Calculated properties

DFT-PBEsol run on ZnSnS3 [R-3] finished: volume per atom = 21.2 Å^3/atom
DFT-HSE06 run on rubidium lead chloride (Rb₂PbCl₄) [#12] (remark: doubtful: it relaxed to a cell whose proportions differ from the given one's by over 8%) finished: volume per atom = 34.4 Å^3/atom
r2SCAN+SOC run on Cr3Si-type Nb₃Pt, under biaxial strain of -3% in the (110) plane finished: volume per atom = 16.7 Å^3/atom [lab value: unstrained Nb3Pt (Pm-3n): volume = 16.96 Å³/atom (diffraction)]
DFT-r2SCAN run on Pu2O2S [P-3m1], +1.6% uniaxial strain along [0001] finished: volume per atom = 17.9 Å^3/atom [lab value: unstrained Pu2O2S (P-3m1): volume = 18.13 Å³/atom (diffraction)]
EAM (force field) run on CoPt [Amm2] finished: volume per atom = 12.7 Å^3/atom [lab value: CoPt (P4/mmm): volume = 13.34 Å³/atom (diffraction)]
DFT-PBEsol run on Li2EuGeS4 [I-42m], -0.75% biaxial strain in the (100) plane finished: volume per atom = 19.4 Å^3/atom
DFT-HSE06 run on CdZnGeSe₄ [#82], under biaxial strain of -1.5% in the (001) plane finished: volume per atom = 25.6 Å^3/atom
r2SCAN+rVV10 run on indium zirconium chloride (In₂ZrCl₆) [#162], under 4.5 GPa finished: volume per atom = 25.8 Å^3/atom